First-principles data

compound, symmetry, case, experimental value, method, remark, result
Sr2Au, Pnnm, -1.2% biaxial strain in the (010) plane, -, hybrid DFT (HSE06), -, lowest Γ-point phonon frequency excluding acoustic modes (imaginary reported as negative) 40.00 cm-1
NbIrSn, F-43m, -0.8% biaxial strain in the (001) plane, -, optB86b-vdW, -, volume per atom 19.7 Å³/atom
KS8, I4/mmm, -, -, DFT (r2SCAN), -, DOS near EF (about ±0.2 eV) 0.540 states/eV per atom
MoO2I2, C2/c, at 6 GPa, -, HSEsol+SOC, -, DOS near EF (about ±0.2 eV) 0.099 states/eV per atom
normal spinel MgGa2O4, -, -, -, DFT (r2SCAN), -, highest Γ-point phonon frequency of the simulation cell 703.1 cm-1
Rb2SrSnPbSe4, Cm, -, -, DFT (PBEsol), -, formation enthalpy -1.05 eV/atom
HfZrSnC, P-6m2, -, -, DFT (r2SCAN), -, volume per atom 17.7 Å³/atom
Ba2ZrPtO6, Fm-3m, -, -, PET-OMat-S (machine-learned potential), without LO-TO splitting, highest Γ-point phonon frequency 731 cm-1
RuSe2, C2/m, -, RuSe2 (Pa-3): volume = 17.41 Å³/atom (diffraction), SCAN+rVV10, -, volume per atom 20.4 Å³/atom
GaSnSb, P-3m1, -3% uniaxial strain along [1-100], -, OFR2, -, DOS near EF (about ±0.2 eV) 0.036 states/eV per atom; energy difference ΔE with respect to the unstrained lattice 5.911 meV/atom; applied uniaxial stress (σ > 0 for tension) -2.006 GPa
BeCdSe2, P-4m2, +0.5% biaxial strain in the (001) plane, -, WC, -, energy difference ΔE with respect to the unstrained lattice 0.247 meV/atom; mean biaxial stress (tension positive) 0.376 GPa
TiMoN, P4/mmm, -, -, hybrid DFT (HSE06), doubtful: it includes the strain energy of another functional's geometry, formation enthalpy -0.90 eV/atom
ordered In0.25Al0.75P0.5Sb0.25As0.25, Amm2, at 4.5 GPa, -, DFT (r2SCAN), -, a 4.005 Å; cell length b 8.100 Å; unit cell dimension c 11.37 Å; theoretical density 4.092 g/cm3; mean NN distance 2.423 Å; shortest In–X distance (X in the first shell) 2.491 Å
B2PSb, P-4m2, -, -, DFT (r2SCAN), -, formation enthalpy 0.06 eV/atom
Na2AgF3, Immm, -, -, DFT (PBEsol), -, mh* (harmonic average over directions) 1.968 m_e; VRH shear modulus G 19.60 GPa; Hill Young's modulus EH 52.54 GPa; VRH Poisson's ratio 0.340; longitudinal sound velocity vl (polycrystalline) 4.288 km s⁻¹
SrCu2O3, Pmmn, -, -, BEEF-vdW, -, DOS near EF (about ±0.4 eV) 0.327 states/eV per atom
MgHg6Se6Te, R3m, -, -, DFT (PBEsol), -, VRH shear modulus G 13.82 GPa; Hill Young's modulus EH 37.88 GPa; second-order elastic constant C11 72.67 GPa; second-order elastic constant C12 39.49 GPa; second-order elastic constant C13 34.54 GPa; second-order elastic constant C33 76.96 GPa
TiMoGe2Si2, C2, -, -, DFT (PBEsol), -, volume per atom 14.3 Å³/atom
SnGe4Pb, Imm2, at 3 GPa, -, PBEsol+D3(BJ), -, DOS near EF (about ±0.2 eV) 0.146 states/eV per atom
CuIrNi2Al4, Pmm2, -, -, DFT (PBEsol), -, lowest Γ-point phonon frequency excluding acoustic modes (imaginary reported as negative) 46.56 cm-1; λ 0.290; electron mean free path (EMFP) at 300 K 14.42 nm
hexagonal close-packed Al, -, -, "Al (fcc, Fm-3m): resistivity = 2.67 μΩ cm", DFT (PBEsol), -, ρ(300 K) 2.7 micro-ohm cm
Cd3Hg2SeTe4, I-4m2, -, -, SG4, without LO-TO splitting, highest Γ-point phonon frequency 157 cm-1
HfRhPtAu, Pmmm, -, -, PET-OMAD-S (machine-learned potential), -, volume per atom 15.8 Å³/atom
CuAs3O8, C2/m, -, -, HSE12s, doubtful: it relaxed to a cell whose proportions differ from the given one's by over 8%, "computed direct gap Eg,dir 2.234 eV; mh* (harmonic average over directions) 8.233 m_e"